First-principles data

Formula; Symmetry; Case; Method; Remark; Result; experimental value
PbTiO₃; Pm, No. 6; In-on-Pb substitution (In_Pb), 1 in 6; LDA; -; maximum atom-resolved spin moment 0.663 μ_B; -
Ga₅PAs₄; Cm, No. 8; neutral Ga vacancy (V_Ga) (site 2 of 5), 30-atom cell, from the pure elements; r2SCAN+D3(BJ); doubtful: it includes the strain energy of another functional's geometry; defect formation energy 3.72 eV; -
beta-Si₃N₄; -; C-on-N substitution (C_N) (site 1 of 2), 1 in 16; PBE0; doubtful; calculated largest gap near EF 2.572 eV; undoped Si3N4 (Fd-3m): band gap 4.85 eV (powder, soft X-ray emission and absorption)
Y₂Al₃InN₆; C2/m, No. 12; -; vdW-DF-C09; -; calculated energy band gap 1.35 eV; -
TaNbC₂; P6̄m2, No. 187; -; GGA-PBEsol; doubtful: it includes the strain energy of another functional's geometry; E_form -0.22 eV per atom; -
fluorite-type NiSi₂; -; -; GGA-PBE; -; V/N 13.5 A^3/atom; volume 13.17 Å³/atom (diffraction)
Li2AgBi; F-43m; -; r²SCAN; -; "cell length a 6.792 Å; crystal density 7.011 g/cm3; average distance from each atom to its closest neighbor 2.941 Å; average nearest-neighbor distance around Bi (CN = 8) 2.941 Å"; a = 6.736 Å (diffraction)
FeCo₂Ni(100) surface; I4̄m2, No. 119; 7.0 Å film; GGA-PBEsol; -; "electronic DOS in a window of about ±0.2 eV centered on the Fermi energy 1.125 states/eV per atom; spin polarization near the Fermi level -65.89 %; maximum atom-resolved spin moment 2.896 μ_B"; -
NiIBr; R3m, No. 160; two-dimensional structure, 2 layers; rev-vdW-DF2; -; "average distance from each atom to its closest neighbor 2.615 Å; distance between the outermost atomic planes 9.217 Å; mean layer spacing 6.295 Å"; -
Li₂MnCoAs₂(001) surface; P4̄m2, No. 115; 12.5 Å film; GGA-PBE; doubtful; magnetization M 0.22 μ_B/atom; -
In2NAs; P3m1; -; GGA-PBEsol; -; V/N 21.2 A^3/atom; -
Ga₃AlP₂As₂; R3m, No. 160; -; GGA-PBEsol; -; "cell length a 3.926 Å; lattice parameter c 38.51 Å"; -
rock-salt TaC; -; -; GGA-PBEsol; -; "electronic DOS in a window of about ±0.2 eV centered on the Fermi energy 0.315 states/eV per atom; average vF 9.583 10⁵ m/s"; -
GeSiO₄(100) surface; Pmn2₁, No. 31; 7.0 Å film; SevenNet-l3i5 (machine-learned potential); -; surface energy per unit area 2.11 J m⁻²; -
alpha-Ti; P6₃/mmc, No. 194; neutral vacancy (V_Ti), 36-atom cell; r²SCAN; -; electronic DOS in a window of about ±0.4 eV centered on the Fermi energy 1.131 states/eV per atom; -
Ge₃Si₃N₈; P6̄, No. 174; Ga-on-Ge substitution (Ga_Ge), 1 in 6; LAK; doubtful: the moment doesn't fit the electron count, so bands are partly filled on this k-mesh; "net spin magnetisation per cell 0.776 μ_B; maximum atom-resolved spin moment 0.269 μ_B"; -
rhombohedral Bi(0001) surface; R3̄m, No. 166; 3.9 Å film; revPBE; doubtful: it includes the strain energy of another functional's geometry; surface energy per unit area 0.02 J m⁻²; Bi (phase not stated): mean surface energy 0.501 J/m² (509 to 518 K)
LiCuS(112̄0) surface; P6₃/mmc, No. 194; 7.8 Å film; GGA-PBE; -; surface energy per unit area 0.36 J m⁻²; -
Co4Cu; Immm; (001) surface, 12.2 Å film; r²SCAN; -; magnetization M 1.44 μ_B/atom; -
thortveitite-type In₂Si₂O₇(110) surface; -; 5.2 Å film; GGA-PBE; -; EA 5.30 eV; -
L21 VMn₂Al(110) surface; -; 4.1 Å film; GGA-PBEsol; doubtful; surface energy per unit area 2.63 J m⁻²; -
LiZn; Pm-3m; (110) surface, 8.6 Å film; SevenNet-l3i5 (machine-learned potential); -; surface energy per unit area 0.37 J m⁻²; -
CuPt-ordered Ga2AsSb; R3m; (11-20) surface, 8.5 Å film; GGA-PBE; -; EA 3.96 eV; -
geikielite (MgTiO₃); R3̄, No. 148; (112̄0) facet, 7.6 Å film; GGA-PBE; -; "average distance from each atom to its closest neighbor 1.888 Å; slab thickness between the outermost nuclei 6.975 Å; shortest interatomic contact 1.749 Å"; -